Computed values

compound & space group & system & functional & volume [Å³/atom] & measured \\
\hline
CdHgSe2 & P-4m2 & -4.5% biaxial strain in the (001) plane & DFT (PBE) & 29.4 & - \\
NbSiC$_{2}$ & P3m1, No. 156 & - & r2SCAN meta-GGA & 12.2 & - \\
ordered PbS$_{0.5}$Se$_{0.5}$ & P4/mmm, No. 123 & +2% uniaxial strain parallel to [001] & DFT (PBEsol) & 27.5 & - \\
Co2NiSi6 & P-3m1 & at 2 GPa & optB88-vdW & 12.9 & - \\
Li2BiNbO6 & P4/m & - & DFT (PBEsol) & 12.0 & - \\
Pb2NiWO6 & Fm-3m & -2% uniaxial strain along [001] & MACE-MPA-0 (machine-learned potential) & 13.0 & - \\
Sc$_{4}$Y$_{3}$N$_{7}$ & R$\bar{3}$m, No. 166 & R$\bar{3}$m-ordered, unlike-pair fraction 14% & DFT (PBEsol) & 12.5 & - \\
PtMnSb & P4/nmm, No. 129 & - & DFT (PBEsol) & 19.7 & PtMnSb (F-43m): volume 19.86 Å³/atom (diffraction) \\